SiC (Pm) was studied in PBEsol (remark: doubtful: it includes the strain energy of another functional's geometry), where its E_f equals 0.4 eV/atom. When SiC (phase not stated) is measured, the formation enthalpy is -65.3 kJ/mol (298 K).
A neutral Hf-on-Nb antisite in HfNbO4 (P-4m2) (24-atom cell) was studied in PBE, where its average outward displacement of the defect's nearest neighbors equals 0.088 Å and its maximum displacement of a host atom from its unrelaxed position equals 0.118 Å.
Within r2SCAN, the (010) surface of TiGeSi (Imm2) (7.0 Å film) (remark: doubtful: it includes the strain energy of another functional's geometry) is found to have a surface energy per unit area of 1.7 J/m^2.
A 2D sheet of SbRhS4 was studied in PBE, where its VBM depth below vacuum equals 5.7 eV.
Within LDA, a 2D sheet of In4Se3S (#8) (number of layers: 1) (remark: doubtful) is found to have a VBM depth below vacuum of 6.3 eV.
Within PBEsol, the (100) SrCuNiAs2 surface (#119) (4.1 Å thick) is found to have a surface energy per unit area of 0.9 J/m^2.
Within vdW-DF2, a neutral phosphorus-site vacancy (next to 3 Al and 1 In) in InAl2P2As (#156) (calculated in a cell of 24 atoms) (remark: doubtful: the moment doesn't fit the electron count, so bands are partly filled on this k-mesh) is found to have a total spin moment per cell of 0.778 μB and a largest single-site spin moment (m_max) of 0.159 μB.
Within PET-MAD-S 1.6 (machine-learned potential), HgPbSTe (#160) is found to have an atomic volume of 33 A^3/atom.
Within r2SCAN, the (11-20) Zn4S3Te surface (#156) (9.8 Å thick) is found to have an electron affinity χ of 3.3 eV.
Within PBE, the (100) t-hafnia surface (3.5 Å thick) (remark: doubtful: it includes the strain energy of another functional's geometry) is found to have a surface energy per unit area of 1.0 J/m^2.
Within PBEsol, SiGe (#45) is found to have an atomic volume of 19 A^3/atom.
A neutral copper antisite on the aluminum site (next to 6 Al and 6 Cu) in Al2Cu (#12) (calculated in a cell of 36 atoms) was studied in PBE (remark: doubtful), where its density of states within about 0.4 eV of the Fermi energy equals 0.345 states/eV per atom.
Within LDA, NbWTe4 (P-6m2) (remark: doubtful) is found to have a density of states within about 0.4 eV of the Fermi energy of 0.470 states/eV per atom.
An indium-on-lithium substitution in Na2LiSbO4 (#187) ((0001) biaxial strain ε∥ = -1% (ordered-cell indexing), 1 of 4 sublattice sites) was studied in PBE+D3(BJ) (remark: doubtful: it includes the strain energy of another functional's geometry), where its substitutional energy equals -0.6 eV.
Within r2SCAN+D3(BJ), Hf2ZrSe4Te2 (#12) is found to have an E_f of -1.4 eV/atom.
Within PBEsol, FeCoB (#46) is found to have an E_f of -0.3 eV/atom.
the (010) wolframite indium tantalate surface (#13) (5.8 Å thick) was studied in HSE06@PBE, where its VBM depth below vacuum equals 8.4 eV.
Within r2SCAN+D3(BJ), a 2D sheet of 1T-SnSSe (thickness of 5 layers) (remark: doubtful) is found to have a VBM depth below vacuum of 6.7 eV.
Within PBE, a zinc-on-cobalt substitution (site 2 of 3) in Cu3Co3S4Se2 (#156) (1/9 substitution) is found to have a unit-cell parameter a of 3.710 Å, a c lattice constant of 17.37 Å, an avg. dopant–NN distance (3 neighbors) of 2.383 Å and a ΔV_atom/V_atom of 2.152 %.
Nb2CN (#166) was studied in PET-OMat-S (machine-learned potential), where its atomic volume equals 11 A^3/atom.
the (10-10) wurtzite gallium nitride surface (#186) (11.0 Å thick) was studied in HSE06@PBE, where its electron affinity χ equals 3.7 eV. Experimentally, the (10-10) surface of GaN (P63mc) has an electron affinity of 4.06 eV ((10-10) face, scanning tunnelling spectroscopy in vacuum).
Within HSE06@PBE, a neutral germanium antisite on the selenium site (site 1 of 4) in Hg4SnGeSe8 (#5) (calculated in a cell of 28 atoms) (remark: doubtful: the step to a band edge, which was taken from another method's bands, may not hold here) is found to have a calculated maximum bandgap in the neighbourhood of the Fermi energy of 0.824 eV and a calculated HOMO-LUMO gap of 0.824 eV.
ZrTiH2 (#6) was studied in PBE, where its atomic volume equals 12 A^3/atom.
the (10-10) B4 magnesium oxide surface (5.7 Å thick) was studied in r2SCAN, where its electron affinity χ equals 2.2 eV. Measurements on MgO (Fm-3m) find an electron affinity of 1 eV.